Calculated properties

Formula, Symmetry, System, Theory, Computed bandgap energy [eV], lab value
BiSbTe3, R3m, under 8 GPa, WC, 0.00, -
Bi2MnFeO6, P4/mmm, under 16 GPa, PW91, 0.00, -
ScGaN2, Pna2_1, -, DFT-PBE, 3.21, -
PAsO4, Pnma, (100) plane strained biaxially by -1%, HSE06@PBE, 6.51, -
LiBaBi, P-62m, uniaxial strain ∥ [0001]: +1%, PBE+D3(BJ), 0.52, -
Janus SnSSe, P3m1, "ε_biax = +1% in the (0001) plane, all other strains zero", GW (G0W0@PBE), 1.24, "SnSSe (alloy, P-3m1): band gap 1.59 eV (nanostructure, diffuse reflectance)"
SnGe2O6, C2, (010) plane strained biaxially by -2%, DFT-PBE, 2.50, -
Zn3As2 (zinc arsenide), Pn-3m, under 6 GPa, PW91, 0.00, Zn3As2 (I41/acd) at ambient pressure: band gap 1.0 eV
Hf2ZrTiO8, Cmm2, -, DFT-HSE06, 4.11, -
GeBi2S2Te2, Imm2, on the lattice of GeIn2S2Te2, DFT-HSE06, 0.00, -
HfZrO4 (HZO), Pc, -, HSE06@PBE, 5.95, -
AlB7N8, Cmm2, uniaxial strain ∥ [001]: -1%, GFN1-xTB (tight binding), 2.36, -
Ruddlesden-Popper Ba2ZrS4, -, (001) plane strained biaxially by +0.5%, DFT (LDA), 0.30, -
Zn2PBr, -, "sheet, -0.75% uniaxial strain along a shortest lattice vector", r2SCAN+D3(BJ), 0.63, -
wurtzite AlSb, P63mc, +4.5% shear strain between [11-20] and [0001], DFT-PBE, 0.86, "unstrained AlSb (phase not stated): band gap 1.6 eV (indirect, conduction minimum at X)"
MnBi2SnO6, Cm, -, DFT-PBE, 0.00, -
CuMnO2, P-1, at 4.5 GPa, r2SCANh, 1.70, -
talmessite (Ca2MgH4As2O10), -, -, DFT-PBE, 4.09, -
In4Ga4P5As3, Cm, -, DFT-HSE06, 1.10, -
NiO (nickel(II) oxide), R-3m, uniaxial strain ∥ [11-20]: +1.5%, DFT-PBEsol, 0.70, "unstrained NiO (R-3m): band gap 4.0 eV (powder, O K-edge x-ray emission and absorption)"
Fe2OTe, -, sheet, PBE+U, 0.00, -
MgZnO2, P4/mmm, -1.5% biaxial strain in the (001) plane, GW (G0W0@PBE), 3.33, "Mg0.5Zn0.5O (alloy): band gap 4.5 eV (film, metastable solid solution)"
TiSe2, -, "sheet, on the lattice of TiS2", HSEsol, 0.75, -
Cs2Cd2Cl3Br3, P-6m2, "ε_biax = +3% in the (10-10) plane, all other strains zero", DFT (LDA), 2.85, -